Simulation summary

formula; space group; theory; result; lab value
LiCl; P63mc; r²SCAN; formation enthalpy -2.1 eV atom⁻¹; LiCl (Fm-3m): formation enthalpy = -408.3 kJ/mol (at 298 K)
HgSnF₆; R3̄; r2SCAN+rVV10; volume 15 A^3/atom; -